Computed values

compound, space group, system, lab value, theory, remark, result
alpha-lithium nitride, -, "(101̄0) facet, 15.6 Å thick film", -, HSE06@PBE, -, electron affinity 1.74 eV
epsilon-cobalt monosilicide, -, "(001) facet, 4.4 Å thick film", -, PW91, doubtful: it includes the strain energy of another functional's geometry, surface energy 1.77 J/m2
tetragonal YScN₂ (yttrium scandium nitride), P4/mmm, -, -, PBE, doubtful: the gap is so narrow that the bands may be crossed or inverted, computed band gap 0.08 eV
A7 antimony, -, "(101̄1) facet, 18.0 Å thick film", "Sb (R-3m): work function 4.55 eV (polycrystal, preferred literature value)", PBE+D3(BJ), -, work function 4.46 eV
hafnon (hafnium silicate), -, "(110) facet, 11.6 Å thick film", -, PW91, doubtful: it includes the strain energy of another functional's geometry, surface energy 1.20 J/m2
orthorhombic Ge₂NBr, Pmn2₁, "sheet, number of layers: 2", -, rev-vdW-DF2, doubtful, hole mass (harmonic mean over directions) 0.761 m_e
cubic CrReO₄ (chromium rhenium oxide), P4̄3m, -, -, r2SCAN, -, lattice constant a 4.376 Å
monoclinic In₂AlPAs₂, Cm, "(010) facet, 4.2 Å thick film", -, PBE0@PBE, -, computed smallest direct gap 3.192 eV
rhombohedral Li₄TaBiNbVO₁₂, R3, -, -, PBEsol, -, energy of formation -2.22 eV/atom
SnHfO3, R-3, "sheet, 1 layer", -, r²SCAN+rVV10, doubtful: it includes the strain energy of another functional's geometry, energy of formation -2.81 eV/atom
orthorhombic aluminum antimonide, Cmcm, "(100) facet, 8.2 Å thick film", -, r2SCAN, -, surface energy 0.47 J/m2
hafnium oxide, -, "(001) film, ~8 Å thick, outermost Hf replaced by W", -, HSE06@PBE, -, computed smallest direct gap 1.584 eV
rhombohedral AlInO₃ (aluminum indium oxide), R3c, "(112̄0) facet, 10.3 Å thick film", -, LDA, doubtful: it includes the strain energy of another functional's geometry, surface energy 1.64 J/m2
orthorhombic Ti₂N₂O, Cmc2₁, "neutral Nᵢ defect, 30-site supercell", -, r²SCAN0, -, computed gap between filled and empty levels 2.654 eV; net spin moment of the cell 1 μB; largest spin moment on one atom 0.189 μB
Ag2S, Cmcm, "(010) surface, 13.9 Å film", -, PBE+D3, -, ionization energy 5.91 eV
rock-salt barium selenide, Fm3̄m, "(001) facet, 6.6 Å thick film", bulk BaSe (Fm-3m): band gap 3.6 eV, HSE06@PBE, -, computed band gap 2.97 eV
Si7P, R-3m, close pair, -, rSCAN, doubtful: it includes the strain energy of another functional's geometry, interaction energy of the pair (negative for attraction) 0.013 eV
PbSnGeTe4, R3m, "sheet, 1 layer", -, rev-vdW-DF2, doubtful, work function 5.43 eV
tetragonal Ti-Ni-Au-Zn compound TiNi₂AuZn₂, P4mm, "(110) facet, 8.4 Å thick film", -, PBE, -, mean distance to the nearest neighbour 2.507 Å; distance between the film's outermost nuclei 6.683 Å; shortest distance between two atoms 2.410 Å
monoclinic ordered MnSi₀.₅Ge₀.₅, P2₁, -, -, SevenNet-l3i5 (machine-learned potential), -, energy of formation -0.31 eV/atom
LuNbO4, P21, -, -, MACE-MPA-0 (machine-learned potential), -, elastic Debye temperature 469.8 K
platinum, -, "(001) facet, 9.9 Å thick film", Pt (Fm-3m): mean surface energy 2.28 J/m² (solid at melting point), PBE+rVV10L, -, surface energy 2.26 J/m2
In₃AlGa₂Se₃Te₃, -, sheet, -, PBEsol, doubtful, ionization energy 4.89 eV
In2GaAl2P5, R3m, "(11-20) surface, 8.0 Å film", -, PBE, -, electron affinity 4.02 eV
trigonal ordered Ga₀.₇₅Al₀.₂₅N, P3m1, "(0001) biaxial strain, ε_∥ = +3%", -, PBEsol, -, lattice constant a 3.260 Å; lattice constant c 10.13 Å
monoclinic ordered In₀.₂₅Al₀.₇₅As, Cm, "(010) facet, 8.2 Å thick film", -, PBE, -, electron affinity 3.98 eV
tetragonal Cs₂CdF₄ (cesium cadmium fluoride), I4/mmm, "(001) facet, 14.9 Å thick film", -, PBE, -, surface energy 0.11 J/m2
Ni3S2, R32, "(0001) surface, 4.7 Å film", -, PBEsol, -, work function 5.37 eV
BaS, -, "(110) film, about 11 Å thick, with Sr for the outermost Ba", -, PBEsol, -, mean distance to the nearest neighbour 3.004 Å; height between the outermost atoms 8.661 Å; distance from a replaced site to the nearest atom of the rest of the film 2.899 Å
NiSi2, Fm-3m, "As substituting for Si, 1 in 16", -, PBE, -, lattice constant a 5.477 Å; mean distance from the doped site to its 4 nearest neighbours 2.427 Å; change in volume per atom 1.872 %
orthorhombic ordered W₀.₂₅Mo₀.₇₅S₂, Pmm2, "neutral V_S defect (site 1 of 4), 24-site supercell", -, PBE+D3(BJ), -, mean outward shift of the defect site's first shell of neighbours -0.031 Å; largest shift of a host atom 0.041 Å
TaMoCN, P-6m2, "(11-20) surface, 4.4 Å film", -, r2SCAN, -, mean distance to the nearest neighbour 2.070 Å; distance between the film's outermost nuclei 2.870 Å; shortest distance between two atoms 1.983 Å